[PBEsol] Lu₂TiNbO₇ [Cm, no. 8]: ΔHf = -3.2 eV/atom
[AM05] chalcopyrite CdSnAs2 [I-42d]: ΔHf = -0.1 eV/atom; vs measured: formation enthalpy = -60.7 kJ/mol, or -0.157 eV/atom
[SCAN] NbPt2Al3 [P4/mmm]: ΔHf = -0.9 eV/atom
[r2SCAN] Co4As4Te3Se [R3]: ΔHf = -0.2 eV/atom
[PET-OMAD-S (machine-learned potential)] Zr2MoSi2 [P4/mbm]: ΔHf = -0.9 eV/atom
[HSE06] MgAg₂MoSe₄ [I4̄, no. 82] (remark: not the ground state): ΔHf = -0.5 eV/atom
[rev-vdW-DF2] WO₂ (tungsten dioxide) [I4₁/amd, no. 141]: ΔHf = -1.9 eV/atom; vs measured: WO2 (P21/c): formation enthalpy = -2.038 eV/atom
[HSE06] Ba4SnF10 [I4/m]: ΔHf = -3.7 eV/atom
[HSE06] Pd₇Cu₂ [C2/m, no. 12]: ΔHf = -0.1 eV/atom
[HSE06] Hg3ZrSe2Br6 [P21/c]: ΔHf = -1.0 eV/atom
[MACE-MPA-0 (machine-learned potential)] Pd₃Cu₂ [R3̄m, no. 166]: ΔHf = 0.0 eV/atom
[HSE06] K₃BSb₂ [C2/c, no. 15]: ΔHf = -0.2 eV/atom
[LDA] Cu6Ga2BiSb [P-6m2]: ΔHf = 0.2 eV/atom
[HSE06] Ta₃W₄ [I4/mmm, no. 139]: ΔHf = -0.1 eV/atom
[r2SCAN] Ca3BiO6 [R-3]: ΔHf = -2.2 eV/atom
[PET-MAD-S 1.6+D3(BJ) (machine-learned potential)] Li₂MgCdF₆ [P4/mmm, no. 123]: ΔHf = -2.8 eV/atom
[SevenNet-l3i5 (machine-learned potential)] La₂GaTe [R3̄m, no. 166] (remark: doubtful: it relaxed to a cell whose proportions differ from the given one's by over 8%): ΔHf = -1.0 eV/atom
[r2SCAN] CeRuBiO [P4/nmm, no. 129] (remark: doubtful: the cell isn't fully relaxed): ΔHf = -1.6 eV/atom
[PBEsol] TiIrCo₄ [F4̄3m, no. 216]: ΔHf = -0.2 eV/atom
[rev-vdW-DF2] Sc₄SSeTe₄ [R3m, no. 160]: ΔHf = -1.4 eV/atom
[mBEEF] ScAlSb₂ [P6₃mc, no. 186] (remark: doubtful: it includes the strain energy of another functional's geometry): ΔHf = -0.4 eV/atom
[PET-OMat-S (machine-learned potential)] NaSbTe2 [R3m]: ΔHf = -0.4 eV/atom
[LDA] MgCd4Zn3S8 [P3m1] (remark: doubtful: it includes the strain energy of another functional's geometry): ΔHf = -0.8 eV/atom
[SCAN] CuSi [Immm, no. 71] (remark: doubtful: it includes the strain energy of another functional's geometry): ΔHf = 0.1 eV/atom